Task: estimate the LDA result for BaAl2Zn2 (space group I4/mmm).
Answer: V/N 20.9 Å³/atom

Q: What does TM give for Ti₂GeN (space group P6₃/mmc, No. 194)?
A: The V/N is 12.6 Å³/atom.

Task: estimate the r2SCAN-L result for Ti₂Sn (space group P6₃/mmc, No. 194) ((0001) plane strained biaxially by +3%).
Answer: V/N 19.1 Å³/atom
Measurements on unstrained Ti2Sn (P63/mmc) find a volume of 17.81 Å³/atom (diffraction).

Task: estimate the mBEEF result for Sc₂SbS (space group R3m, No. 160).
Answer: V/N 21.9 Å³/atom

Task: estimate the PET-OMat-S (machine-learned potential) result for TiTa (space group P2₁/m, No. 11).
Answer: V/N 17.8 Å³/atom

Q: What does HSE give for KRbMg₂Ag₂Te₄ (space group C222, No. 21)?
A: The V/N is 32.0 Å³/atom.

Q: What does HISS give for Hf₆N₂O (space group P-31m, No. 162) (at 7.5 gigapascals)?
A: The V/N is 14.7 Å³/atom.

Q: What does r²SCAN give for In₂SiS (space group I-42d, No. 122)?
A: The V/N is 27.2 Å³/atom.

Q: What does LDA give for Y2SiS (space group P4/mmm)?
A: The V/N is 21.7 Å³/atom.

Q: What does SevenNet-l3i5 (machine-learned potential) give for CuPdSn₈ (space group C222, No. 21)?
A: The V/N is 24.7 Å³/atom.

Task: estimate the HSE result for W3Cr5 (space group P4/mmm).
Answer: V/N 13.0 Å³/atom

Q: What does HSE12s give for wolframite-type ScTaO4 (space group P2/c) (-0.75% biaxial strain in the (010) plane)?
A: The V/N is 11.4 Å³/atom.

Q: What does PET-MAD-S 1.6+D3(BJ) (machine-learned potential) give for YClBr2 (space group C2/m)?
A: The V/N is 33.8 Å³/atom.

Task: estimate the LDA result for ZrSn2O6 (space group P-31m).
Answer: V/N 12.0 Å³/atom

Q: What does GGA-PBEsol give for Pt₂Ag₅ (space group C2/m, No. 12)?
A: The V/N is 16.1 Å³/atom.

Task: estimate the optB88-vdW result for LaO₂ (space group Immm, No. 71).
Answer: V/N 16.8 Å³/atom